Mg3 Pt3 Zn2 [P63/mcm], substitutional aluminum on the zinc site, 1 of 8 replaced by LDA (remark: doubtful: it includes the strain energy of another functional's geometry) -> substitution energy -0.82 eV
stannite Cu2HgGeTe4 [I-42m] by HSEsol+SOC (remark: doubtful: the gap is so narrow that the bands may be crossed or inverted) -> calculated smallest direct gap 0.081 eV
CoPtF6 [R-3] by HISS -> magnetic moment 0.38 μB per atom
I2 Nb1 Se2 [C2/m] by HSE06+D3 -> mean spacing of the layers 7.138 Å
YTaN2O [Pmc21], Lu substituting for Y (next to 6 N and 2 O), 1 in 8 by DD-RSH-CAM+SOC -> calculated widest gap near the Fermi level 2.665 eV, calculated gap between filled and empty levels 2.665 eV; vs lab value: undoped YTaN2O (alloy, Pnma): band gap = 2.1 eV (diffuse reflectance)
Ba1 Cu4 Fe1 La4 O13 [P4/m] by r2SCAN -> lattice constant a 8.594 Å, lattice constant c 3.912 Å
Ga4As3Bi [C2], Zn substituting for Ga (next to 2 As and 2 Bi), 1 in 24 by HSE06 -> calculated gap between filled and empty levels 0.000 eV
MgCd2ZnTe4 [Pmm2], neutral Zn vacancy, 32-atom cell, from the pure elements by HSE06 (remark: doubtful: it includes the strain energy of another functional's geometry) -> formation energy 3.42 eV
S4 Sn1 Zr1 [Pmc21], two-dimensional crystal, 2 layers thick by HSE06+D3 -> ionization energy 7.26 eV
AlGa [R-3m], neutral Al vacancy, under -1.5% of biaxial strain in the (0001) plane ({111} on the underlying cubic axes), 32-atom cell by PBEsol -> mean outward shift of the defect site's first shell of neighbours -0.065 Å, largest shift of a host atom 0.112 Å
C1 Hf1 N1 Ta1 [P3m1], substitutional silicon on the carbon site, 1 of 9 replaced by r2SCAN+rVV10 -> substitution energy 4.63 eV
(001)-oriented Na2 O3 Ti1 surface [C2/c], 5.0 Å thick by HSE06 -> calculated smallest direct gap 4.759 eV
Ge3 Hf5 [P63/mcm] by optB88-vdW -> density of states within about 0.4 eV of the Fermi level 0.495 states/eV per atom
Rb2 S4 Sc1 Y1 [P-3m1] by r2SCAN+D3(BJ)-ATM -> formation energy -2.16 eV per atom
CaFAt [P4/nmm] by r2SCAN+D4 -> electron effective mass 0.26 electron masses
(110)-oriented I1 O3 Rb1 surface [Pmn21], 10.9 Å thick by HISS+SOC -> calculated band gap 5.13 eV; vs lab value: bulk I1 O3 Rb1 (R3m): band gap = 4.0 eV (powder)
Mo2 Nb2 Ta1 W4 [C2/m] by r2SCAN -> density of states within about 0.4 eV of the Fermi level 0.461 states/eV per atom, energy of mixing from Nb2TaW6 and Nb2TaMo6 in the C2/m structure -0.230 meV/atom
Al5 Hf1 Ni1 [P4/mmm], substitutional titanium on the hafnium site, 1 of 4 replaced by PBEsol -> substitution energy 0.09 eV
Hf2 Mo1 N3 [P-6m2], substitutional carbon on the nitrogen site (site 3 of 3), 1 of 24 replaced by r2SCAN+SOC -> density of states within about 0.4 eV of the Fermi level 0.524 states/eV per atom
(100)-oriented In1 Ir2 Zr1 surface [I4/mmm], 4.3 Å thick by r2SCAN -> mean distance to the nearest neighbour 2.588 Å, distance between the film's outermost nuclei 3.026 Å, shortest distance between two atoms 2.526 Å
NbRuNiAl [I-4m2], Co substituting for Ru, 1 in 8 by PBEsol -> density of states within about 0.4 eV of the Fermi level 0.721 states/eV per atom, spin polarisation near the Fermi level 0.69 %, net spin moment of the cell 0.550 μB, largest spin moment on one atom 0.307 μB
(101)-oriented Al1 Ru5 Ti4 surface [P4/mmm], 6.0 Å thick by HSE06 -> density of states within about 0.2 eV of the Fermi level 0.315 states/eV per atom
(100)-oriented Ni2 Sb2 Y1 surface [P4/nmm], 8.7 Å thick by HSE06 -> density of states within about 0.2 eV of the Fermi level 0.384 states/eV per atom
NiAu4Sn10 [R-3m], (10-11) surface, 7.9 Å film by r2SCAN -> work function 4.42 eV